Band gap: theory against experiment

Tl3TaS4 (I-43m): calculated: DFT-PBEsol 2.40 eV; PBE0 3.96 eV; DFT-r2SCAN 2.88 eV | lab: 2.6 eV (optical gap, optical transmittance edge); 2.7 eV (optical absorption edge)
YFeO3 (Pnma): calculated: r2SCAN+rVV10 1.23 eV | lab: 2.6 eV (n-type electrode)
ottemannite (Sn2S3) (Pnma): calculated: DFT-HSE06 1.44 eV; DFT-PBE 0.79 eV; DFT-PBEsol 0.41 eV | lab: 1.15 eV (powder, optical measurement); 1.1 eV (single crystal, 300 K, indirect, XPS and IPES); 1.09 eV
orthorhombic PrScO3: calculated: r2SCAN+U, with Pr³⁺ and U = 5 eV, on the r2SCAN structure 4.55 eV | lab: 4.74 eV